Computed values

With HSE06@PBE, we obtain for SnCdNa$_2$Te$_4$ (I$\bar{4}$2m, tetragonal) a calculated smallest direct gap of 1.049 eV.

With GGA-PBE, we obtain for the (11$\bar{2}$0) surface plane of titanium monoaluminide (P$\bar{6}$m2, hexagonal) (film thickness 8.6 Å) a work function of 3.37 eV.

With GGA-PBE, we obtain for the (110) surface plane of InScN$_2$ (P4/mmm, tetragonal) (film thickness 9.1 Å) an electron affinity of 3.71 eV.

With GGA-PBEsol, we obtain for a two-dimensional (2D) nanosheet of niobium(IV) selenide (P6$_3$/mmc, hexagonal) (5-layer) a work function of 5.63 eV. As measured, NbSe2 (P63/mmc) has a work function of 5.9 eV.